Computed values

When Na$_3$SbS$_3$ (R3c, No. 161) (2 GPa) is calculated with DFT-PBEsol, the ΔV/V$_0$ is -6.494 %. We ran optB88-vdW on ordered Hf$_{0.5}$Ti$_{0.5}$IrSi$_2$ (Pm, No. 6) ((001)-plane biaxial strain: +2%) and found that its computed bandgap is 0.00 eV. We ran DFT-PBE on ordered Na$_{0.5}$Li$_{0.5}$NbO$_3$ (R3, No. 146) ((0001)-plane biaxial strain: -3.6%) (remark: doubtful) and found that its m$_e$* is 1.29 m0. When GaAl$_3$NSb$_3$ (Cm, No. 8) is calculated with DFT-PBEsol, the near-Fermi-level density of states (DOS, window half-width ≈ 0.2 eV) is 0.157 states/eV per atom. When Zn$_3$Al$_2$Ge$_3$N$_8$ (Cmm2, No. 35) ((001)-plane biaxial strain: +2.25%) is calculated with DFT (LDA) (remark: doubtful: the gap is so narrow that the bands may be crossed or inverted), the computed E$_g$ (direct) is 0.384 eV. We ran PBEsol+U on cubic Ba1 Mn1 O6 Sr1 W1 (No. 216) and found that its largest local spin magnetic moment μ$_{spin}$ is 4.481 μ_B. We ran SevenNet-0 (machine-learned potential) on Ca2FeTaO6 (P4/mmm) and found that its volume is 12.6 Å3/atom. We ran DFT-r2SCAN on IrCo$_2$Ni (Pmm2, No. 25) and found that its near-Fermi-level density of states (DOS, window half-width ≈ 0.2 eV) is 0.804 states/eV per atom, its ⟨v$_F$⟩ is 3.058 10⁵ m/s, its electron spin polarization in an energy window around E$_F$ is -37.32 % and its largest local spin magnetic moment μ$_{spin}$ is 2.050 μ_B. We ran MACE-MPA-0+D3(BJ) (machine-learned potential) on Sr$_2$HfSnO$_6$ (P4/m, No. 83) and found that its volume is 13.6 Å3/atom. We ran DFT-PBE on a 2D sheet of ZrSnSe$_4$ (uniaxial strain of +2.4% in the sheet plane, transverse to the shortest primitive vector, no Poisson relaxation) and found that its WF is 5.94 eV. We ran DFT (LDA) on Ta$_4$NbW$_3$C$_4$ (Pm, No. 6) (remark: doubtful: it includes the strain energy of another functional's geometry) and found that its formation enthalpy is -0.44 eV per atom. When SnSbBr (P3m1, No. 156) is calculated with rVV10 (remark: doubtful: it relaxed to a cell whose proportions differ from the given one's by over 8%), the formation enthalpy is -0.26 eV per atom. We ran PET-OMat-S (machine-learned potential) on Al$_3$PAsSb (Cm, No. 8) (at the lattice parameters of Ga$_3$PAsSb) (remark: without LO-TO splitting) and found that its ω$_{max}$(Γ) is 402 cm^-1. We ran WC on Ta3VO10 (Amm2) (remark: doubtful) and found that its hole conductivity effective mass (directional harmonic mean) is 4.130 m0. We ran DFT-PBEsol on Cs2RbInF6 (Fm-3m) and found that its compression modulus is 33 GPa. We ran PBEsol+U on ordered Mg$_{0.5}$Zn$_{0.5}$S$_{0.5}$Se$_{0.5}$ (P3m1, No. 156) (1.5 GPa) and found that its hole conductivity effective mass (directional harmonic mean) is 0.457 m0. We ran DFT-r2SCAN on Cs$_3$ZnBr$_5$ (I4/mcm, No. 140) ((001)-plane biaxial strain: -3%) and found that its m$_e$* is 0.41 m0. We ran MS2 on a 2D sheet of GeC (+1.6% uniaxial strain along the shortest lattice vector, other dimensions fixed) and found that its total energy per atom referenced to zero strain is 5.762 meV per atom and its uniaxial stress (tension positive) is 2.579 N/m. We ran GLLB-SC on cubic perovskite PbSnO3 (Pm-3m) and found that its hole conductivity effective mass (directional harmonic mean) is 1.040 m0. We ran DFT-PBE on MnFe$_2$Co (P2/m, No. 10) ((001)-plane biaxial strain: +2%) and found that its maximum first-shell Fe–neighbour separation r$_{max}$ is 2.509 Å and its lattice strain Δd/d$_0$ of the (001) planes is -1.490 %. We ran DFT-PBEsol on HfPb (Pm$\bar{3}$m, No. 221) and found that its volume is 22.8 Å3/atom. We ran DFT-PBE on ordered Sc$_{0.5}$Al$_{0.5}$N (Pmc2$_1$, No. 26) (Pm-ordered, unlike-pair fraction 67%) and found that its ΔE relative to the P3m1 configuration is -45.71 meV per atom. When ZrTe2 (P-3m1) is calculated with DFT (LDA), the near-Fermi-level density of states (DOS, window half-width ≈ 0.2 eV) is 0.314 states/eV per atom and the ⟨v$_F$⟩ is 5.272 10⁵ m/s. We ran DFT (LDA) on IrCo$_3$ (Pm$\bar{3}$m, No. 221) and found that its near-Fermi-level density of states (DOS, window half-width ≈ 0.2 eV) is 1.506 states/eV per atom, its ⟨v$_F$⟩ is 3.203 10⁵ m/s, its electron spin polarization in an energy window around E$_F$ is 8.17 % and its largest local spin magnetic moment μ$_{spin}$ is 0.779 μ_B. When LaIn$_2$BO$_6$ (R32, No. 155) is calculated with DFT (LDA), the computed bandgap is 0.50 eV. We ran DFT-PBEsol on MnCdTe$_2$ (P$\bar{3}$m1, No. 164) and found that its net magnetization is 1.19 μB/atom. When a sheet of GeS is calculated with DFT-PBEsol, the ionization potential is 4.54 eV. We ran DFT (LDA) on Cs$_5$SeCl$_3$ (P$\bar{6}$2m, No. 189) and found that its volume is 53.6 Å3/atom. Measurements on BiI (C2/m) find a band gap of 0.09 eV (ARPES). We ran SCAN on BiI (Pm$\bar{3}$m, No. 221) and found that its computed bandgap is 0.00 eV. When ordered Hf$_{0.5}$Zr$_{0.5}$WP$_2$ (Pmm2, No. 25) ((010)-plane biaxial strain: -0.75%) is calculated with DFT-r2SCAN (remark: doubtful), the near-Fermi-level density of states (DOS, window half-width ≈ 0.2 eV) is 0.120 states/eV per atom. When TaPt$_3$S$_2$Se$_6$ (Pm, No. 6) is calculated with DFT (LDA) (remark: doubtful: it includes the strain energy of another functional's geometry), the formation enthalpy is -0.51 eV per atom. In experiments on unstrained AlAs (F-43m), the density is 3.72 g/cm³. We ran DFT-PBE on AlAs (uniaxial strain ∥ [001]: +4.5%) and found that its density ρ is 3.529 g cm⁻³, its mean nearest-neighbor separation is 2.499 Å, its min. Al–1NN distance is 2.499 Å, its maximum first-shell Al–neighbour separation r$_{max}$ is 2.499 Å and its avg. transverse strain ε$_T$ is -1.328 %.